Simulation summary

Experiment gives SrFeO3 (Pm-3m) a band gap of 0.0 eV (film, ellipsometry). HSE06 gives cubic perovskite SrFeO3 in Pm-3m (+1% biaxial strain in the (001) plane) a calculated electronic band gap of 0.00 eV. r2SCAN predicts that Ti$_5$Sc$_3$P$_8$ in R-3m, #166 has a formation energy of -1.39 eV per atom. r2SCAN predicts that Ag$_4$Cl$_2$IBr in I-4, #82 has an electron band mass of 0.26 m_0. AM05 gives MoCa$_2$O$_5$ in I4mm, #107 (remark: doubtful) a reciprocal of the direction-averaged inverse hole effective mass of 2.241 m_0. r2SCAN predicts that PtCoIrTi in F-43m, #216 has a magnetic moment of 0.45 μB per atom. LDA predicts that Ir2CuZn5 in I4/mmm (remark: doubtful: it includes the strain energy of another functional's geometry) has a formation energy of -0.20 eV per atom. PET-OMat-S (machine-learned potential) predicts that Ti$_2$HgC in R-3m, #166 has a softest optical mode frequency at q = 0 (negative if unstable) of 81.86 cm-1. PET-MAD-S 1.6 (machine-learned potential) gives InIr$_2$Y in P6$_3$/mmc, #194 (uniaxial strain ∥ [1-100]: +3%) an average volume per atom of 19.8 Å3/atom. PBEsol predicts that MnNaCs$_2$H$_6$ in P-3m1, #164 (-1.5% (0001) biaxial strain) has a magnetic moment of 0.20 μB per atom. MACE-MPA-0 (machine-learned potential) gives SnGe$_2$O$_4$ in Pmc2$_1$, #26 (remark: without LO-TO splitting) an ω$_{max}$(Γ) of 583 cm-1. PBEsol gives TiFeB2 in P21/c a formation energy of -0.62 eV per atom. r2SCAN gives Pt$_6$Pd in C2/m, #12 an average volume per atom of 15.3 Å3/atom.